Sc<sub>2</sub>TiIr<sub>5</sub>B<sub>2</sub> (P4/mbm, tetragonal), (101) face by PBEsol -> vacuum work function 3.79 eV
CaCo<sub>2</sub>Ge<sub>2</sub> (I4/mmm, tetragonal), (001) face by r²SCAN -> vacuum work function 1.92 eV
YIrGe<sub>2</sub> (Immm, orthorhombic), (105) face by r²SCAN -> vacuum work function 4.21 eV
PtB (R-3m), (01-12) surface by r²SCAN -> vacuum work function 5.21 eV
Ti<sub>3</sub>N<sub>2</sub> (R-3c, rhombohedral), (11-23) face by r2SCAN+rVV10 -> vacuum work function 4.00 eV
MnP-type IrSi, (010) face by r²SCAN -> vacuum work function 4.93 eV; vs experimental value: IrSi (Pnma): work function = 5.08 eV (photoemission in UHV)
Li<sub>2</sub>AgSn<sub>2</sub> (I4<sub>1</sub>/amd, tetragonal), (001) face by r2SCAN+rVV10 -> vacuum work function 4.13 eV
Y<sub>3</sub>SnTe<sub>2</sub> (C2/c, monoclinic), (10-1) face by r²SCAN -> vacuum work function 3.35 eV
Zr<sub>4</sub>N<sub>3</sub> (C2/m, monoclinic), (31-1) face by r²SCAN -> vacuum work function 2.79 eV
Ni<sub>3</sub>Zn (Pm-3m, cubic), (110) face by r²SCAN -> vacuum work function 4.39 eV
BaAu2 (P6/mmm), (20-21) surface by r²SCAN -> vacuum work function 3.23 eV
Li<sub>3</sub>LaPt<sub>2</sub> (C2/m, monoclinic), (001) face by r²SCAN -> vacuum work function 2.75 eV